Calculated properties

compound	space group	system	method	remark	result	expt.
CoCu2Al3	Fmm2	at 10 GPa	DFT (PBE)	-	density of states within about 0.2 eV of the Fermi level 0.487 states/eV per atom	-
TiNiSi2	P4/mmm	+2% uniaxial strain along [001]	DFT (PBEsol)	-	mean transverse strain -0.563 %	-
FeB-type YPt	Pnma	-1.2% uniaxial strain along [001]	DFT (r2SCAN)	-	lattice constant a 7.087 Å; lattice constant b 4.522 Å; lattice constant c 5.497 Å; density 10.71 g/cm³; mean distance to the nearest neighbour 2.860 Å; shortest distance from Pt to its first shell of neighbours 2.860 Å	-
GeSe	-	nanosheet, on the lattice of SnSe	HSE06@PBE	-	calculated smallest direct gap 1.980 eV	-
Bi2AlFeO6	Amm2	-	WC	doubtful	mean electron mass 2.73 electron masses	-
AsLi2O6Ta	No. 146	-	CHGNet 0.3.0+D3(BJ) (machine-learned potential)	-	bulk modulus 85 GPa	-
α-quartz O2Si	No. 152	+2% biaxial strain in the (0001) plane, other dimensions held	non-SCC DFTB (tight binding)	without LO-TO splitting	top optical phonon 1187 cm⁻¹	unstrained O2Si (P3221): highest zone-centre phonon 1157 cm⁻¹ (1.5 K, infrared reflectivity fit)
Hf2O8SiZr	No. 38	on the lattice of Hf2ZrTiO8	DFT (PBEsol)	-	mean distance to the nearest neighbour 1.939 Å; mean distance from the Si site to its 4 nearest neighbours 1.849 Å	-
NbY	No. 187	-	DFT (r2SCAN)	-	energy of formation 0.50 eV per atom	-
Li7TaO6	R3	+1.5% biaxial strain in the (0001) plane	DFT (PBE)	-	strain normal to the (0001) plane -1.024 %	-
Ta3W4	No. 107	-	DFT (PBEsol)	-	volume 16.8 Å³ per atom	-
SSnTe	No. 160	on the lattice of ReSTe	r2SCAN+D3(BJ)	-	mean distance to the nearest neighbour 2.717 Å; mean distance from the Sn site to its 3 nearest neighbours 2.514 Å	-
Bi2STe2	-	nanosheet, +4% biaxial strain in its plane	DFT (PBEsol)	-	mean electron mass 0.09 electron masses	-
AlAuNi2Sb2	No. 160	-2.4% biaxial strain in the (0001) plane	MACE-MPA-0 (machine-learned potential)	-	energy relative to the unstrained cell 8.307 meV/atom; mean in-plane stress, positive in tension -3.073 GPa	-
HfTiNb2Si4	Pm	-	PET-OMat-S (machine-learned potential)	without LO-TO splitting	top optical phonon 440 cm⁻¹	-
Cr3Si4Ta	No. 146	+3% uniaxial strain along [0001]	PET-OMat-S (machine-learned potential)	-	energy relative to the unstrained cell 9.618 meV/atom; uniaxial stress, positive in tension 7.667 GPa	-
InLi2Pb	No. 225	-	DFT (PBE)	doubtful	density of states within about 0.2 eV of the Fermi level 0.393 states/eV per atom; mean Fermi velocity 10.46 10⁵ m/s	-
hexagonal-diamond Ge	-	-3% biaxial strain in the (0001) plane, other dimensions held	Tersoff (force field)	-	lowest optical phonon at the zone centre (negative if imaginary) 116.6 cm⁻¹	-
rock-salt TiN	Fm-3m	-	DFT (r2SCAN)	-	density of states within about 0.2 eV of the Fermi level 0.414 states/eV per atom; mean Fermi velocity 7.198 10⁵ m/s	-
wurtzite GaN	-	-	PET-MAD-S 1.6+D3(BJ) (machine-learned potential)	without LO-TO splitting	top optical phonon 691 cm⁻¹	highest zone-centre phonon 692 cm⁻¹ (300 K, inelastic x-ray scattering)
GaYO3	R-3c	on the lattice of GaInO3	DFT (PBE)	-	calculated smallest direct gap 4.141 eV	-
ordered ZnS0.5Se0.5	No. 160	-	DFT (PBE)	doubtful: it includes the strain energy of another functional's geometry	energy relative to the Pmn21 structure -1.09 meV/atom	-
BaLuNa3Se4	No. 215	-	DFT (PBEsol)	-	hole mass (harmonic mean over directions) 1.171 m_e	-
vacancy-ordered double perovskite Cs2I6Sn	-	-	revPBE	-	shear modulus (Hill average) 1.92 GPa; Young's modulus (Hill average) 4.94 GPa; elastic constant C11 5.90 GPa; elastic constant C12 2.77 GPa; elastic constant C44 2.20 GPa	-